Computed values

Q: What does DFT-LDA give for SiS2 in P21/c?
A: The theoretical widest gap near the Fermi level is 2.837 eV and the theoretical gap between filled and empty levels is 2.837 eV.

Task: estimate the HSE06 hybrid DFT result for Br substituting for O (BrO) (next to 4 La) in lanthanum stannate pyrochlore (site fraction 1/28).
Answer: theoretical widest gap near the Fermi level 3.717 eV and theoretical gap between filled and empty levels 0.000 eV
As measured, undoped La2Sn2O7 (pyrochlore, Fd-3m) has a band gap of 4.3 eV.

Task: estimate the HSE06 hybrid DFT result for Co substituting for Al in chalcopyrite AgAlSe2 in I-42d (1 in 8) (remark: doubtful: the moment doesn't fit the electron count, so bands are partly filled on this k-mesh).
Answer: theoretical widest gap near the Fermi level 2.200 eV, theoretical gap between filled and empty levels 0.000 eV, net spin moment of the cell 3.767 μB and largest spin moment on one atom 2.541 μB
When undoped AgAlSe2 (I-42d) is measured, the band gap is 2.5 eV.

Task: estimate the DSH result for magnesium molybdate (MgMoO₄) in C2/c.
Answer: theoretical widest gap near the Fermi level 5.889 eV and theoretical gap between filled and empty levels 5.889 eV
In experiments on MgMoO4 (C2/m), the band gap is 4.97 eV (single crystal, optical absorption edge).

Q: What does GFN1-xTB (tight binding) give for P substituting for S (PS) in tungsten sulfoselenide (WSeS) in P-6m2 (site fraction 1/8) (remark: doubtful: it relaxed to a cell whose proportions differ from the given one's by over 8%)?
A: The theoretical widest gap near the Fermi level is 0.734 eV and the theoretical gap between filled and empty levels is 0.000 eV.
In experiments on WSeS (P3m1), the optical gap is 1.89 eV (film, 1 layer, 4 K, reflectance contrast and photoluminescence).

Q: What does TASK give for Au substituting for B (AuB) in chalcopyrite CuBSe₂ (site fraction 1/10)?
A: The theoretical widest gap near the Fermi level is 2.030 eV and the theoretical gap between filled and empty levels is 0.000 eV.

Task: estimate the HISS result for the neutral S vacancy (VS) in a sheet of manganese disulfide (MnS₂) (36-atom simulation cell).
Answer: theoretical widest gap near the Fermi level 0.546 eV, theoretical gap between filled and empty levels 0.000 eV, net spin moment of the cell 38 μB and largest spin moment on one atom 3.878 μB

Q: What does HSE06 hybrid DFT give for AlGa₃P₂As₂ in Pm?
A: The theoretical widest gap near the Fermi level is 2.096 eV and the theoretical gap between filled and empty levels is 2.096 eV.

Task: estimate the optB88-vdW result for Al₃GaSb₄ in I-42m.
Answer: theoretical widest gap near the Fermi level 0.727 eV and theoretical gap between filled and empty levels 0.727 eV

Task: estimate the HSE06 hybrid DFT result for Ge₈S₃Se₄Te in Pm.
Answer: theoretical widest gap near the Fermi level 1.358 eV and theoretical gap between filled and empty levels 1.358 eV

Task: estimate the HSE06 hybrid DFT result for Ge substituting for In (GeIn) (site 1 of 2) in Al₅GaIn₂N₈ in Cm (site fraction 1/4).
Answer: theoretical widest gap near the Fermi level 3.025 eV and theoretical gap between filled and empty levels 0.000 eV

Task: estimate the LC-ωPBE result for Ca₆Ge₂O in P2₁/c.
Answer: theoretical widest gap near the Fermi level 4.992 eV and theoretical gap between filled and empty levels 4.992 eV

Q: What does B1WC give for Sb substituting for Se (SbSe) in cubic sodium tetraselenophosphate in I-43m (site fraction 1/16)?
A: The theoretical widest gap near the Fermi level is 0.822 eV, the theoretical gap between filled and empty levels is 0.000 eV, the net spin moment of the cell is 1 μB and the largest spin moment on one atom is 0.448 μB.

Task: estimate the N12-SX result for Mo substituting for Sn (MoSn) in kesterite-type CZTS (site fraction 1/5).
Answer: theoretical widest gap near the Fermi level 1.483 eV, theoretical gap between filled and empty levels 1.483 eV, net spin moment of the cell 2 μB and largest spin moment on one atom 1.522 μB

Q: What does DFT (PBEsol) give for Ir substituting for Al (IrAl) in AlWO₄ in C2/m (site fraction 1/8)?
A: The theoretical widest gap near the Fermi level is 0.633 eV and the theoretical gap between filled and empty levels is 0.633 eV.

Task: estimate the HSE06+D3(BJ) result for a neutral Cu-on-As antisite defect (CuAs) in CuAsSe₂ in Pnma (32-atom simulation cell) (remark: doubtful: the run may have ended in a false, metastable or unconverged electronic or spin state).
Answer: theoretical widest gap near the Fermi level 0.506 eV and theoretical gap between filled and empty levels 0.000 eV

Q: What does MVS give for P substituting for O (PO) in LaOH in F-43m (site fraction 1/8)?
A: The theoretical widest gap near the Fermi level is 2.608 eV and the theoretical gap between filled and empty levels is 0.000 eV.

Q: What does DFT (PBEsol) give for the neutral Se vacancy (VSe) in In₂CuLiSe₄ in I-42m (32-atom simulation cell)?
A: The theoretical widest gap near the Fermi level is 0.226 eV and the theoretical gap between filled and empty levels is 0.226 eV.
In experiments on undoped In2CuLiSe4 (alloy, I-42d), the band gap is 1.5 eV.

Task: estimate the HSE06 hybrid DFT result for As substituting for Te (AsTe) (site 3 of 3) in a sheet of Sb₄STe₅ (site fraction 1/10).
Answer: theoretical widest gap near the Fermi level 0.524 eV and theoretical gap between filled and empty levels 0.000 eV

Task: estimate the AM05 result for sodium borohydride (NaBH₄) in P4₂/nmc.
Answer: theoretical widest gap near the Fermi level 6.192 eV and theoretical gap between filled and empty levels 6.192 eV

Q: What does HSE06 hybrid DFT give for CaSr₂O₃ in Fddd?
A: The theoretical widest gap near the Fermi level is 4.881 eV and the theoretical gap between filled and empty levels is 4.881 eV.

Task: estimate the DD-PBE0 result for a neutral Al-on-Fe antisite in FeAlF6 in P-31c (48-atom cell).
Answer: theoretical widest gap near the Fermi level 8.389 eV, theoretical gap between filled and empty levels 8.389 eV, net spin moment of the cell 25 μB and largest spin moment on one atom 4.379 μB

Q: What does vdW-DF-cx give for S substituting for O (SO) in IrCaSr₃O₆ in R-3c (site fraction 1/24)?
A: The theoretical widest gap near the Fermi level is 2.095 eV and the theoretical gap between filled and empty levels is 0.000 eV.

Task: estimate the CAM-B3LYP result for Co substituting for Hg (CoHg) in stannite HgCu₂GeS₄ (site fraction 1/4).
Answer: theoretical widest gap near the Fermi level 4.097 eV, theoretical gap between filled and empty levels 4.097 eV, net spin moment of the cell 3 μB and largest spin moment on one atom 2.623 μB
Experiment gives undoped HgCu2GeS4 (high-temperature orthorhombic, Pmn21) a band gap of 1.6 eV.